PBEsol gives Ga2AlPAs2 (Imm2) (-3% biaxial strain in the (010) plane) a V/N of 21.0 Å³/atom.

As measured, Pd3Ta (I4/mmm) has a volume of 15.01 Å³/atom (diffraction). PET-OMAD-S (machine-learned potential) predicts that D022 Pd3Ta has a V/N of 14.9 Å³/atom.

LAK gives Sr3ZrTi2O9 (Cmmm) (at 6 GPa) a V/N of 12.6 Å³/atom.

Measurements on GeO2 (P42/mnm) find a volume of 9.26 Å³/atom (diffraction). MACE-MPA-0 (machine-learned potential) gives α-cristobalite germanium dioxide a V/N of 16.1 Å³/atom.

PBEsol gives cubic AlPt7 (Fm-3m, no. 225) a V/N of 14.8 Å³/atom.

HSE06 gives monoclinic Au2In3Cu2 (C2/m, no. 12) a V/N of 18.7 Å³/atom.

r2SCAN gives trigonal CoIrLaO6 (P312, no. 149) (under 2 GPa pressure) a V/N of 12.6 Å³/atom.

r2SCAN predicts that monoclinic Co3ZrGe2Si2 (Pm, no. 6) has a V/N of 13.7 Å³/atom.

rigid-ion Morse (force field) predicts that CsCl-type barium oxide has a V/N of 17.9 Å³/atom.

HSE06 gives monoclinic Ag8ZrHf (C2/m, no. 12) (uniaxial strain ∥ [100]: +3.6%) a V/N of 18.5 Å³/atom.

r2SCAN gives cubic ZnRu2V (Fm-3m, no. 225) a V/N of 13.2 Å³/atom.

rev-vdW-DF2 gives trigonal As2SbTe3 (P-3m1, no. 164) a V/N of 28.6 Å³/atom.